Computed values

[r2SCAN] Au2Rh2Ca4CN (space group I4/mmm, No. 139): volumetric mass density = 6.765 g/cm^3, mean nearest-neighbour (NN) spacing = 2.364 Å, a = 7.115 Å, lattice parameter c = 7.624 Å, Ca-site bond length averaged over the 2 nearest neighbours = 2.515 Å
[LDA] ordered TiMnIrGa0.5Al0.5 (space group P-4m2, No. 115), at the lattice parameters of Ti2Mn2Co2GaAl: density of states within about 0.2 eV of the Fermi energy = 0.829 states/eV per atom, near-E_F spin polarization = -61.03 %, largest atomic spin magnetic moment = 0.798 Bohr magnetons, MAE (positive for easy axis) = 0.000 meV atom⁻¹, MAE per unit volume (positive for easy-axis anisotropy) = 0.005 MJ/m³, μ_orb of the most magnetic element = 0.073 Bohr magnetons
[PBEsol] Nb2Fe7 (space group Fmmm): volumetric mass density = 8.761 g/cm^3, mean nearest-neighbour (NN) spacing = 2.365 Å, a = 4.535 Å, unit-cell edge length b = 8.250 Å, lattice parameter c = 11.69 Å, Nb-site bond length averaged over the 16 nearest neighbours = 2.817 Å
[PBEsol] ZnSe (zinc selenide) (space group P6_3mc, No. 186), -2.4% strain applied along the [11-20] axis (remark: without LO-TO splitting): highest phonon wavenumber at q = 0 (without LO–TO splitting) = 248 cm-1; vs experimental value: unstrained ZnSe (zinc blende, F-43m): highest zone-centre phonon = 205 cm⁻¹ (powder, 300 K, Raman scattering)